- KB₃Se₅ (Pna2₁, no. 33): r2SCAN volume 24.2 Å³/atom
- Pb₂Mg (P3̄m1, no. 164): r2SCAN magnetic moment 0.00 μB/atom
- AlCo₃Si₅ (Imm2, no. 44), double counting: fixed, bands: r2scan, kelvin: 600, wavelength: 5000: r2SCAN+DMFT at 600 K with a fixed double counting paramagnet's gap in DMFT's optics 0.0 eV, reflectance at 5000 nm by DMFT 96 %, absorption coefficient at 5000 nm by DMFT 61.6 per μm, weight of the conductivity under 0.5 eV by DMFT, as a share of the bands' 95 %, solar absorptance of a flat surface by DMFT 40 %, daylight transmittance of a metal's 10 nm film by DMFT 46 %
- (NO)(PF₆) (nitrosonium hexafluorophosphate) (P1, no. 1): DD-r2SCANH excess of the least direct gap over the band gap by DD-r2SCANH 0.07 eV
- WFe₂O₆ (P4₂/mnm, no. 136): r2SCAN+U lowest optical vibration at Γ 44 cm⁻¹
- ScY₅La₆O₁₈ (P2₁/c, no. 14): r2SCAN static dielectric constant 36.2
- Ag₂WO₄ (silver tungstate) (Pnnm, no. 58): HSE06 calculated least direct gap 3.33 eV, calculated band gap with spin-orbit coupling 3.31 eV, density 7.68 g/cm³, energy above competing phases -3 meV/atom [experiment: Ag2WO4 (Fd-3m): band gap = 3.21 eV (powder, diffuse reflectance); Ag2WO4 (high-temperature, Pnn2): density = 7.88 g/cm³; Ag2WO4 (β): optical gap = 2.93 eV (powder, UV-vis diffuse reflectance)]
- Y₂CF₂ (P3̄m1, no. 164): r2SCAN density 5.15 g/cm³, energy above competing phases -105 meV/atom, cohesive energy 6.23 eV/atom